DFT results

Ca2AuO2Cl (space group R-3m), -1% biaxial strain in the (0001) plane by HSE06 (remark: doubtful: the k-points may have missed a band edge, or a crossing of bands) -> directional harmonic mean hole mass ⟨1/m_h*⟩⁻¹ 0.765 m_0
Sn2PbSrO6 (space group P4/nbm) by LMBJ -> directional harmonic mean hole mass ⟨1/m_h*⟩⁻¹ 1.425 m_0
CdLiLaAs2 (space group P3m1) by PBEsol -> directional harmonic mean hole mass ⟨1/m_h*⟩⁻¹ 0.235 m_0, Hill shear modulus 37.15 GPa, E_VRH 92.81 GPa, C11 114.1 GPa, C12 32.68 GPa
ordered Ba0.5Sr0.5SnBr6 (space group R-3m) by r2SCAN -> directional harmonic mean hole mass ⟨1/m_h*⟩⁻¹ 2.536 m_0
C10H12O8 (space group P-1), under 2 GPa by HLE16 (remark: doubtful) -> directional harmonic mean hole mass ⟨1/m_h*⟩⁻¹ 6.403 m_0
ordered MgS0.25Se0.5Te0.25 (space group C222), -1.6% uniaxial strain parallel to [001] by r2SCAN -> directional harmonic mean hole mass ⟨1/m_h*⟩⁻¹ 1.263 m_0, strain energy per atom 0.572 meV per atom, uniaxial tensile stress (negative in compression) -0.406 GPa
ordered NaNbSe1.5Te0.5 (space group P3m1) by mBEEF -> directional harmonic mean hole mass ⟨1/m_h*⟩⁻¹ 0.646 m_0
GaB4As3PSb (space group P1), (100) in-plane biaxial strain of +2%, no out-of-plane cell relaxation by r2SCAN -> directional harmonic mean hole mass ⟨1/m_h*⟩⁻¹ 0.220 m_0, strain energy per atom 11.44 meV per atom, mean biaxial stress (tension positive) 5.670 GPa
C4H3OsO4P (space group Cc), in the C4H3FeO4P lattice by r2SCAN+D3(BJ) (remark: doubtful: two programs disagree under rVV10) -> directional harmonic mean hole mass ⟨1/m_h*⟩⁻¹ 4.416 m_0
NaNbWO6 (space group P-421m), +1% biaxial strain in the (001) plane by r2SCAN -> directional harmonic mean hole mass ⟨1/m_h*⟩⁻¹ 4.008 m_0, strain energy per atom 2.082 meV per atom, mean biaxial stress (tension positive) 2.926 GPa
PbCd4S5 (space group Imm2) by mBJ -> directional harmonic mean hole mass ⟨1/m_h*⟩⁻¹ 2.551 m_0
GaCuSi2O6 (space group R3) by TASK (remark: doubtful) -> directional harmonic mean hole mass ⟨1/m_h*⟩⁻¹ 4.971 m_0
rhombohedral BiFeO3 (space group R3c) by PBEsol -> directional harmonic mean hole mass ⟨1/m_h*⟩⁻¹ 2.932 m_0, largest atomic spin magnetic moment 3.521 μB; vs lab value: ordered moment = 4.11 μB (rhombohedrally distorted perovskite, single crystal, for Fe)
cubic calcium fluoride, (110) in-plane biaxial strain of +3%, no out-of-plane cell relaxation by LDA -> directional harmonic mean hole mass ⟨1/m_h*⟩⁻¹ 1.900 m_0, strain energy per atom 15.12 meV per atom, mean biaxial stress (tension positive) 5.830 GPa
ZnAu2SiSe4 (space group Pmn21), -3% uniaxial strain parallel to [001] by r2SCAN (remark: doubtful) -> directional harmonic mean hole mass ⟨1/m_h*⟩⁻¹ 0.634 m_0
SnC (space group P63mc), +1.6% uniaxial strain along [11-20], other dimensions held by PBEsol -> directional harmonic mean hole mass ⟨1/m_h*⟩⁻¹ 0.206 m_0, strain energy per atom 2.992 meV per atom, uniaxial tensile stress (negative in compression) 4.103 GPa
demicheleite-(Br) (bismuth sulfide bromide), (010) in-plane biaxial strain of +3.6%, no out-of-plane cell relaxation by LDA (remark: doubtful) -> directional harmonic mean hole mass ⟨1/m_h*⟩⁻¹ 1.567 m_0
GeH3BCl5PSi (space group P21/m), under 1 GPa by r2SCAN-L (remark: doubtful) -> directional harmonic mean hole mass ⟨1/m_h*⟩⁻¹ 1.932 m_0
C8H12P4 (space group P-1), at 3 GPa by rVV10 (remark: doubtful) -> directional harmonic mean hole mass ⟨1/m_h*⟩⁻¹ 1.115 m_0
ZnAg2SiSe2Te2 (space group C2), uniaxially strained by +2% along [100], zero transverse strain by PBEsol (remark: doubtful: the gap is so narrow that the bands may be inverted) -> directional harmonic mean hole mass ⟨1/m_h*⟩⁻¹ 0.331 m_0
C12H8AuN5O3 (space group C2), +0.75% biaxial strain in the (001) plane by r2SCAN+D4+SOC (remark: doubtful) -> directional harmonic mean hole mass ⟨1/m_h*⟩⁻¹ 2.076 m_0
C5H13N3O3 (space group P-1), -1% biaxial strain in the (001) plane by rVV10 (remark: doubtful: the cell isn't fully relaxed) -> directional harmonic mean hole mass ⟨1/m_h*⟩⁻¹ 7.947 m_0, strain energy per atom 0.282 meV per atom, mean biaxial stress (tension positive) -0.467 GPa
TlCs2Cl5 (space group I4mm), uniaxially strained by +1.5% along [110], zero transverse strain by r2SCAN -> directional harmonic mean hole mass ⟨1/m_h*⟩⁻¹ 2.342 m_0, strain energy per atom 0.103 meV per atom, uniaxial tensile stress (negative in compression) 0.220 GPa
PbTl2HgBr4 (space group C2/m) by GLLB-SC -> directional harmonic mean hole mass ⟨1/m_h*⟩⁻¹ 0.597 m_0
HfS2O6 (space group P-3m1) by optPBE-vdW -> directional harmonic mean hole mass ⟨1/m_h*⟩⁻¹ 1.846 m_0, median photon energy of the optical transitions 8.119 eV
C4H9N7 (space group P21/m), under 4 GPa by r2SCAN+rVV10 (remark: doubtful) -> directional harmonic mean hole mass ⟨1/m_h*⟩⁻¹ 6.790 m_0
CH3Cl (space group Cmc21) by HSE06+D3 (remark: doubtful) -> directional harmonic mean hole mass ⟨1/m_h*⟩⁻¹ 2.181 m_0
MgPb5Se6 (space group C2/m) by r2SCAN (remark: doubtful) -> directional harmonic mean hole mass ⟨1/m_h*⟩⁻¹ 0.332 m_0
β-tin(II) sulfide (space group Cmcm), (010)-plane biaxial strain: +2% by optB88-vdW -> directional harmonic mean hole mass ⟨1/m_h*⟩⁻¹ 0.160 m_0, strain energy per atom 7.355 meV per atom, mean biaxial stress (tension positive) 2.191 GPa; vs lab value: unstrained SnS (orthorhombic, Pnma): hole mass = 0.95 m_e (density-of-states)
PtZr3S8 (space group P-3m1) by rev-vdW-DF2 -> directional harmonic mean hole mass ⟨1/m_h*⟩⁻¹ 0.977 m_0
Sr2LiO2I (space group R-3m) by MGGAC -> directional harmonic mean hole mass ⟨1/m_h*⟩⁻¹ 0.707 m_0
ordered Sn2.5Ge0.5N4 (space group R-3m) by r2SCAN -> directional harmonic mean hole mass ⟨1/m_h*⟩⁻¹ 0.808 m_0